formula	space group	system	expt.	theory	remark	result
AuCu3-type ScIn3	-	-	-	DFT-r2SCAN	-	density of states within about 0.2 eV of the Fermi level 0.459 states/eV per atom; mean Fermi velocity 6.658 10⁵ m/s; shear modulus (Hill average) 24.74 GPa; Young's modulus (Hill average) 65.80 GPa; elastic constant C11 101.7 GPa; elastic constant C12 45.89 GPa
WZ gallium arsenide	-	+1.2% equibiaxial strain in (0001)	GaAs (P63mc): highest zone-centre phonon 267 cm⁻¹ (nanostructure, Raman scattering at room temperature)	DFT-r2SCAN	without LO-TO splitting	top optical phonon 261 cm⁻¹
SnSbBr	P3m1, No. 156	-	-	DFT (LDA)	-	volume 30 Å³ per atom
TaNb2CN2	Immm, No. 71	+1.5% equibiaxial strain in (001)	-	DFT-PBE	-	volume 11 Å³ per atom
AlYO3	P3m1	-	-	PW91	-	computed smallest direct gap 2.948 eV
Sc2InGaO6	P-6m2	-	-	r2SCAN0	-	computed band gap 5.1 eV
delafossite CuAlO2	R-3m	+0.8% biaxial strain in the (0001) plane	unstrained CuAlO2 (delafossite 3R, R-3m): hole mass 0.6 m_e (single crystal, in the basal plane, 300 K, ARPES)	DFT-PBEsol	doubtful	hole mass (harmonic mean over directions) 2.512 m_e
hexagonal sodium antimonide	-	+1.5% biaxial strain in (0001), no Poisson relaxation	-	DFT-r2SCAN	without LO-TO splitting	top optical phonon 201 cm⁻¹
LaAsP2	C2/m	-	-	DFT-PBEsol	-	density of states within about 0.2 eV of the Fermi level 0.380 states/eV per atom
layered lithium nickel oxide	R-3m, No. 166	-0.75% equibiaxial strain in (0001)	-	DFT-PBE	doubtful: the average over energy may be far from the value at the Fermi level itself, and can even change the other way	density of states within about 0.2 eV of the Fermi level 0.618 states/eV per atom
WMoO6	P2_1, No. 4	uniaxially strained by +3% along [010], zero transverse strain	-	PBE0@PBE	-	computed smallest direct gap 3.648 eV
Sb2Se2Te	R3m, No. 160	-	-	rev-vdW-DF2	doubtful: it includes the strain energy of another functional's geometry	energy of formation -0.2 eV per atom
YMoSi	P4/nmm, No. 129	-	-	DFT-PBE	-	density of states within about 0.2 eV of the Fermi level 0.769 states/eV per atom
MgIn	P4/mmm	-2% biaxial strain in the (110) plane	unstrained MgIn (P4/mmm): volume 23.03 Å³/atom (diffraction)	DFT-PBE	-	volume 23 Å³ per atom
PdNiSi4	R-3m	-	-	PET-OMat-S (machine-learned potential)	doubtful: it relaxed to a cell whose proportions differ from the given one's by over 8%	volume 15 Å³ per atom
Na2Zn	I4/mcm, No. 140	-	-	DFT-PBE	-	volume 27 Å³ per atom
lithium bismuthate (LiBiO3)	R-3c, No. 167	-	-	DFT-PBE	-	volume 12 Å³ per atom
Ni3Sn	Fm-3m, No. 225	-	-	SCAN	-	density of states within about 0.2 eV of the Fermi level 0.672 states/eV per atom; mean Fermi velocity 4.887 10⁵ m/s
As	-	sheet	-	PBEsol+D3(BJ)	-	work function 3.9 eV
In2V2O3S3	C2, No. 5	moments aligned ferromagnetically	-	PBE+U	-	net moment 0.4 μB per atom
B1 lanthanum antimonide	-	-	band gap 0 eV (NaCl type, a metal, no gap)	vdW-DF-cx	-	computed band gap 0.0 eV
marcasite-type ruthenium diphosphide	-	uniaxial [100] strain of +2%	-	DFT-r2SCAN	-	longest distance from Ru to its first shell of neighbours 2.386 Å; mean transverse strain -0.547 %
KNi2Hg9	P6/mmm, No. 191	-	-	DFT-PBEsol	doubtful: it relaxed to a cell whose proportions differ from the given one's by over 8%	volume 20 Å³ per atom
Mg3Si2GeSb6	P31m, No. 157	-	-	MACE-MPA-0 (machine-learned potential)	-	shear modulus (Hill average) 6.32 GPa; Young's modulus (Hill average) 17.94 GPa; elastic constant C11 42.68 GPa; elastic constant C12 34.17 GPa; elastic constant C13 30.26 GPa; elastic constant C33 55.49 GPa